Calculated properties

formula & space group & case & theory & remark & result & observed \\
\hline
wurtzite BeO & P63mc & (11-20) surface, 10.8 Å film & PBEsol & - & mean nearest-neighbour (NN) spacing 1.602 Å; slab thickness d between the centres of the outermost atoms 9.388 Å; shortest interatomic distance 1.524 Å & - \\
cubic Cu₂O & #224 & Zn_Cu, 1 in 16 & SevenNet-l3i5+D3(BJ) (machine-learned potential) & - & energy of substitution -1.06 eV & - \\
rock-salt SrS & - & - & PBE & - & lattice parameter a 6.056 Å & a = 6.02 Å \\
rhombohedral SnZnSSe & #160 & two-dimensional (2D) nanosheet, 2 layers & rev-vdW-DF2 & doubtful & E_vac − E_VBM 5.43 eV & - \\
monoclinic TiSn₂O₆ & #5 & - & rigid-ion Morse (force field) & - & volume per atom 12.6 A^3/atom & - \\
rhombohedral MnBi₂Se₂Te₂ & #166 & two-dimensional (2D) nanosheet, 2 layers & PBE+D3(BJ) & - & electron affinity χ 3.89 eV & - \\
Sc3AlN4 & Cmmm & Ge substituting for N (next to 1 Al and 5 Sc), 1 in 16 & r²SCAN & - & energy of substitution 8.03 eV & - \\
rhombohedral TiSn₂Se₆ & #148 & two-dimensional (2D) nanosheet, 1 layer & LDA & doubtful: it includes the strain energy of another functional's geometry & formation enthalpy -0.46 eV per atom & - \\
SnPt2S2Se4 & C2 & sheet, 1 layer & HSE06@PBE & - & electron affinity χ 4.11 eV & - \\
wurtzite SiGe & #186 & (11-20) surface, 7.9 Å film, hydrogen-capped & PBE & - & slab thickness between the outermost non-H nuclei 5.847 Å; d_min (non-H atoms only) 2.402 Å & - \\
4H-SiC & - & (10-10) surface, 8.0 Å film, hydrogen-capped & LDA & - & surface energy γ relative to the bulk crystal and gas-phase H₂ -0.293 J/m^2 & - \\
trigonal HfTiTaN₃ & #156 & (11-20) surface, 4.6 Å film & r²SCAN & - & average DOS within approximately ±0.2 eV of the Fermi level 0.530 states/eV per atom & - \\